DFT results

Calculations on TaRuFeAl (F-43m) with RPA@r²SCAN yield a heat of formation of -0.57 eV/atom.
With HSE06+D3, we obtain for C10H10O2S2 (C2/c) (+0.75% (010) biaxial strain) a m_e* of 2.52 mₑ.
Calculations on Cs2PdSe2 (Immm) with DFT-r2SCAN yield a heat of formation of -1.06 eV/atom.
Calculations on GaSnBi (I4mm) (-0.5% (100) biaxial strain) with rev-vdW-DF2 yield a D(E) averaged from about 0.2 eV below to about 0.2 eV above E_F of 0.514 states/eV per atom and an avg. Fermi velocity v_F of 10.68 10⁵ m/s.
Calculations on ZnCdSi2As4 (I-4) with PBEsol+D3 yield a computed direct band gap of 1.055 eV.
With r²SCAN+rVV10, we obtain for Ca2LaInSi (I4mm) a D(E) averaged from about 0.2 eV below to about 0.2 eV above E_F of 0.945 states/eV per atom.
With DFT-r2SCAN, we obtain for LaTaN2O (Fmmm) (-1.5% (001) biaxial strain) a volume per atom of 12.9 Å3/atom.
Calculations on D022 TaPd3 (I4/mmm) with DFT-r2SCAN yield a lattice parameter a of 3.901 Å, a cell length c of 8.015 Å, a density ρ of 13.62 g/cm³, a ⟨d_NN⟩ of 2.759 Å, a d_min(Ta–first shell) of 2.759 Å and a maximum distance from Ta to its first-shell neighbors of 2.796 Å. As measured, it has a = 3.89 Å (TiAl3 type (DO22)).
With PBEsol+U, we obtain for CoPtF6 (R-3) a volume per atom of 12.3 Å3/atom. In the lab, it shows a volume of 12.46 Å³/atom (diffraction).
Calculations on PuNTe (P4/nmm) (+1% biaxial strain in the (001) plane) with HSE12 yield a computed energy gap of 0.00 eV.
Calculations on GePbC2 (P3m1) with TPSS yield a D(E) averaged from about 0.4 eV below to about 0.4 eV above E_F of 0.122 states/eV per atom.
Calculations on TaRhNi2 (P4/mmm) with DFT-HSE06 yield a volume per atom of 12.8 Å3/atom.
Calculations on CuGaOTe (P4/nmm) with BEEF-vdW yield a volume per atom of 18.1 Å3/atom.
Calculations on CaMnTeSO8 (P3m1) (on the lattice of CaMgTeSO8) with DFT-HSE06 yield a computed energy gap of 3.20 eV.
With DFT-PBEsol, we obtain for bismuth diselenide (Ibam) a heat of formation of -0.13 eV/atom.
With DFT-PBEsol, we obtain for BaSr2Ti3O9 (P-3m1) a heat of formation of -3.27 eV/atom.